crystal, symmetry, system, measured, functional, remark, result
tetragonal zinc orthotitanate, -, "neutral vacancy on the Zn sublattice (V(Zn)) (6-fold site), 28 atoms per supercell", "undoped Zn2TiO4 (cubic inverse spinel, Fd-3m): optical gap 3.44 eV (direct Tauc plot, phase assigned within multiphase powder, diffuse reflectance Tauc plot)", DFT (LDA), -, calculated widest DOS gap near the Fermi level E_F 2.437 eV; calculated ε(lowest unoccupied) − ε(highest occupied) 0.000 eV
CdMgTe₂, R3m, "vanadium-for-Cd substitution, biaxially strained by +0.75% in the (0001) plane ({111} in cubic notation), 25% replaced by vanadium", -, hybrid DFT (HSE06), doubtful, calculated widest DOS gap near the Fermi level E_F 1.229 eV
AlGaO₃, P1, "neutral Al on the Ga site (Al(Ga)) (6-fold site), 30 atoms per supercell", "AlGaO3 (alloy, R-3c): band gap 6.45 eV (film, XPS energy-loss onset)", r2SCAN+D4, -, calculated widest DOS gap near the Fermi level E_F 3.752 eV; calculated ε(lowest unoccupied) − ε(highest occupied) 3.752 eV
Ni₂SiTeY₂, R3m, -, -, DFT (PBEsol), -, calculated widest DOS gap near the Fermi level E_F 0.370 eV; calculated ε(lowest unoccupied) − ε(highest occupied) 0.370 eV
In2AlP2As, P3m1, "Te substituting for As, 1 in 4", -, DFT (r2SCAN), -, calculated widest DOS gap near the Fermi level E_F 1.060 eV; calculated ε(lowest unoccupied) − ε(highest occupied) 0.000 eV
WMoSeTe3, P3m1, "Bi substituting for Mo, 1 in 4", -, HSEsol, "doubtful: the moment doesn't fit the electron count, so bands are partly filled on this k-mesh", calculated widest DOS gap near the Fermi level E_F 0.299 eV; calculated ε(lowest unoccupied) − ε(highest occupied) 0.000 eV; total magnetic moment per cell 1.5 Bohr magnetons; max. atomic spin moment m_s 0.219 Bohr magnetons
α-quartz germanium dioxide, -, "neutral vacancy on the Ge sublattice (V(Ge)), 27 atoms per supercell", "undoped GeO2 (hexagonal, quartz type, P3121): band gap 6.6 eV", DFT (LDA), -, calculated widest DOS gap near the Fermi level E_F 1.532 eV; calculated ε(lowest unoccupied) − ε(highest occupied) 0.132 eV
STe₃Zn₄, P4̄3m, -, -, DFT (PBEsol), -, calculated widest DOS gap near the Fermi level E_F 1.020 eV; calculated ε(lowest unoccupied) − ε(highest occupied) 1.020 eV
GeSi₁₅, P3m1, -, -, hybrid DFT (HSE06), -, calculated widest DOS gap near the Fermi level E_F 0.944 eV; calculated ε(lowest unoccupied) − ε(highest occupied) 0.944 eV
BaGeLi₂S₄, I4̄2m, "neutral vacancy on the Ba sublattice (V(Ba)), 32 atoms per supercell", "undoped BaGeLi2S4 (tetragonal, I-42m): band gap 3.66 eV", DFT (PBE), -, calculated widest DOS gap near the Fermi level E_F 2.291 eV; calculated ε(lowest unoccupied) − ε(highest occupied) 0.000 eV
rhombohedral LaAlO3, R-3c, "Hf substituting for La, 1 in 8", "undoped LaAlO3 (R-3c): band gap 5.6 eV (single crystal, optical measurement)", DFT (PBEsol), -, calculated widest DOS gap near the Fermi level E_F 4.026 eV; calculated ε(lowest unoccupied) − ε(highest occupied) 0.000 eV
S₄Se₆Sn₅, P3̄m1, -, "SnS0.8Se1.2 (alloy, P-3m1): band gap 1.53 eV (300 K, piezoreflectance)", DFT (LDA), -, calculated widest DOS gap near the Fermi level E_F 0.299 eV; calculated ε(lowest unoccupied) − ε(highest occupied) 0.299 eV
beta-gallium selenide, -, "ε_biaxial = +2.4%, strain plane (0001)", "unstrained GaSe (hexagonal, P63/mmc): band gap 2.09 eV", hybrid DFT (HSE06), -, calculated widest DOS gap near the Fermi level E_F 1.179 eV; calculated ε(lowest unoccupied) − ε(highest occupied) 1.179 eV
diamond (carbon), -, -, "band gap 5.6 eV (diamond, 300 K)", hybrid DFT (HSE06), -, calculated widest DOS gap near the Fermi level E_F 5.308 eV; calculated ε(lowest unoccupied) − ε(highest occupied) 5.308 eV
matlockite-type BaClF, P4/nmm, "neutral vacancy on the Cl sublattice (V(Cl)), 24 atoms per supercell", -, DFT (PBEsol), -, calculated widest DOS gap near the Fermi level E_F 4.301 eV; calculated ε(lowest unoccupied) − ε(highest occupied) 0.665 eV
magnesium cobaltite, Fd3̄m, -, -, hybrid DFT (HSE06), -, calculated widest DOS gap near the Fermi level E_F 4.175 eV; calculated ε(lowest unoccupied) − ε(highest occupied) 4.175 eV